DD-RSH-CAM gives Sb substituting for Si (SbSi) in ilmenite-type zinc metasilicate (site fraction 1/8) a calculated widest gap near the Fermi level of 3.737 eV, a calculated gap between filled and empty levels of 2.318 eV, a net spin moment of the cell of 1 μB and a largest spin moment on one atom of 0.201 μB.
HSE06 predicts that Sn substituting for P (SnP) in monoclinic Na3InP2O8 (space group No. 12) (site fraction 1/8) has a calculated widest gap near the Fermi level of 2.489 eV, a calculated gap between filled and empty levels of 2.346 eV, a net spin moment of the cell of 1 μB and a largest spin moment on one atom of 0.796 μB.
HSE06+D3(BJ) gives P substituting for Se (site 2 of 3) in HfZrSSe3 (space group P2/m) (1 in 12) a calculated widest gap near the Fermi level of 0.646 eV and a calculated gap between filled and empty levels of 0.000 eV.
In the lab, Ga0.25Al0.75N (alloy, P63mc) shows a band gap of 5.2 eV (film, doped, 295 K, photoluminescence). RS-DDH+SOC gives monoclinic ordered Ga0.25Al0.75N (space group No. 4) a calculated widest gap near the Fermi level of 5.489 eV and a calculated gap between filled and empty levels of 5.489 eV.
HSE06 predicts that S substituting for O (SO) (site 2 of 4) in monoclinic SrBi2O4 (space group No. 12) (6.25% S substitution) has a calculated widest gap near the Fermi level of 3.347 eV and a calculated gap between filled and empty levels of 3.347 eV.
DD-r2SCANH predicts that trigonal Sc2H2ClBr3 (space group No. 156) has a calculated widest gap near the Fermi level of 4.449 eV and a calculated gap between filled and empty levels of 4.449 eV.
HSE06 gives a neutral H vacancy in FrAsH (space group C2/m) (36-atom cell) (remark: doubtful) a calculated widest gap near the Fermi level of 0.700 eV.
HSE06 predicts that monoclinic ordered Ga0.875Al0.125P0.875As0.125 (space group No. 8) has a calculated widest gap near the Fermi level of 2.176 eV and a calculated gap between filled and empty levels of 2.176 eV.
In experiments on undoped Mg2SiO4 (forsterite, olivine, Pnma), the band gap is 8.8 eV (approximate). HSE06 gives Sn substituting for Si (SnSi) in trigonal magnesium orthosilicate (space group No. 164) (site fraction 1/6) a calculated widest gap near the Fermi level of 5.565 eV and a calculated gap between filled and empty levels of 5.565 eV.
optPBE-vdW predicts that As substituting for Se (AsSe) in monoclinic Ba2RuO2Se2 (space group No. 12) (25% As substitution) (remark: doubtful: the cells may differ in a second way, such as a distortion that only some of them made, so their differences needn't come from the stated change) has a calculated widest gap near the Fermi level of 0.350 eV and a calculated gap between filled and empty levels of 0.350 eV.
HSE06 gives tetragonal RbCuO (space group No. 139) a calculated widest gap near the Fermi level of 2.748 eV and a calculated gap between filled and empty levels of 2.748 eV.
In experiments on undoped RuGe (B20 cubic, P213), the band gap is 0.15 eV (ceramic, electrical resistivity). HSE03 gives Sn substituting for Ge (SnGe) in FeSi-type RuGe (6.25% Sn substitution) a calculated widest gap near the Fermi level of 0.381 eV and a calculated gap between filled and empty levels of 0.381 eV.
When WO3 (P21/c) is measured, the band gap is 2.62 eV. HSE06 gives tetragonal WO3 (space group P4/ncc) a calculated widest gap near the Fermi level of 2.012 eV and a calculated gap between filled and empty levels of 2.012 eV.
HSE06 predicts that Sb substituting for Be (SbBe) in tetragonal BeCN2 (space group No. 122) (site fraction 1/12) (remark: doubtful) has a calculated widest gap near the Fermi level of 1.958 eV.
DD-RSH-CAM gives neutral antisite Hf on the Ti sublattice (HfTi) (site 1 of 2) in monoclinic HfTi2GeO8 (space group No. 6) (calculated in a cell of 24 atoms) a calculated widest gap near the Fermi level of 6.928 eV and a calculated gap between filled and empty levels of 6.928 eV.
mBEEF gives Sb substituting for P (SbP) in trigonal Na2BaMgP2O8 (space group No. 147) (25% Sb substitution) a calculated widest gap near the Fermi level of 3.905 eV and a calculated gap between filled and empty levels of 3.905 eV.
r2SCAN-L predicts that ZrIn15S16 (space group Cm) has a calculated widest gap near the Fermi level of 0.212 eV and a calculated gap between filled and empty levels of 0.000 eV.
HSEsol gives Cd substituting for Tl (CdTl) (9-fold site) in tetragonal GdTl9Te6 (space group No. 87) (site fraction 1/18) a calculated widest gap near the Fermi level of 0.224 eV, a net spin moment of the cell of 13 μB and a largest spin moment on one atom of 7.082 μB.
In experiments on undoped Rh2O3 (I, R-3c), the band gap is 1.4 eV. HSE06 gives S substituting for O (SO) (site 1 of 2) in orthorhombic rhodium(III) oxide (space group No. 60) (site fraction 1/24) a calculated widest gap near the Fermi level of 2.378 eV and a calculated gap between filled and empty levels of 2.378 eV.
HSE06 gives triclinic BaAgF5 (space group No. 2) a calculated widest gap near the Fermi level of 4.779 eV and a calculated gap between filled and empty levels of 3.055 eV.
HSE06 predicts that a neutral Al-site vacancy (VAl) in triclinic Ba2SrAl2As4 (space group No. 2) (calculated in a cell of 36 atoms) has a calculated widest gap near the Fermi level of 0.983 eV and a calculated gap between filled and empty levels of 0.000 eV.
r²SCAN predicts that neutral antisite Cr on the Mn sublattice (CrMn) in cubic MnCr2Se4 (space group No. 227) (calculated in a cell of 28 atoms) has a calculated widest gap near the Fermi level of 0.255 eV and a calculated gap between filled and empty levels of 0.000 eV.
As measured, undoped MgSiAs2 (I-42d) has a band gap of 1.83 eV. HSE06 gives Co substituting for Si (CoSi) in chalcopyrite magnesium silicon arsenide (site fraction 1/10) a calculated widest gap near the Fermi level of 1.146 eV, a calculated gap between filled and empty levels of 0.000 eV, a net spin moment of the cell of 1 μB and a largest spin moment on one atom of 2.005 μB.
r2SCAN+D3(BJ) predicts that As substituting for S (AsS) (site 3 of 3) in trigonal Hf2PtS6 (space group No. 164) (site fraction 1/24) (remark: doubtful) has a calculated widest gap near the Fermi level of 0.410 eV.
HSE06 predicts that Bi substituting for Te in K3TaSeTe3 (space group R3m) (1 in 12) has a calculated widest gap near the Fermi level of 0.859 eV, a calculated gap between filled and empty levels of 0.694 eV, a net spin moment of the cell of 1 μB and a largest spin moment on one atom of 0.307 μB.
When undoped BaGe7P12 (R-3) is measured, the band gap is 1.6 eV (powder, diffuse reflectance). r2SCAN+rVV10 predicts that Te substituting for P (TeP) (site 1 of 2) in rhombohedral BaGe7P12 (space group No. 148) (site fraction 1/24) has a calculated widest gap near the Fermi level of 0.856 eV and a calculated gap between filled and empty levels of 0.000 eV.
HSE06 predicts that monoclinic AgFeS2O8 (space group No. 12) (remark: not the ground state) has a calculated widest gap near the Fermi level of 2.660 eV, a calculated gap between filled and empty levels of 2.660 eV and a largest spin moment on one atom of 4.224 μB.
In experiments on Ta2O5 (phase not stated), the band gap is 3.85 eV (crystalline). evGW@r2SCAN gives B-tantala a calculated widest gap near the Fermi level of 5.243 eV and a calculated gap between filled and empty levels of 5.243 eV.
HSE06 gives Hg substituting for In (HgIn) (site 2 of 2) in tetragonal ordered In0.75Al0.25Sb (space group No. 121) (site fraction 1/12) a calculated widest gap near the Fermi level of 0.612 eV and a calculated gap between filled and empty levels of 0.000 eV.
HSE06 predicts that Cd substituting for In (site 1 of 2) in In3Ga2AlAs6 (space group C2) (11.1% Cd) has a calculated widest gap near the Fermi level of 0.831 eV and a calculated gap between filled and empty levels of 0.000 eV.
B3PW91 gives tetragonal RbLi2F3 (space group No. 139) a calculated widest gap near the Fermi level of 9.803 eV and a calculated gap between filled and empty levels of 9.803 eV.
PBEsol predicts that a neutral Se vacancy (next to 4 Mg) in BaMg2MnSe4 (space group P21/m) (32-atom cell) has a calculated widest gap near the Fermi level of 0.570 eV and a calculated gap between filled and empty levels of 0.000 eV.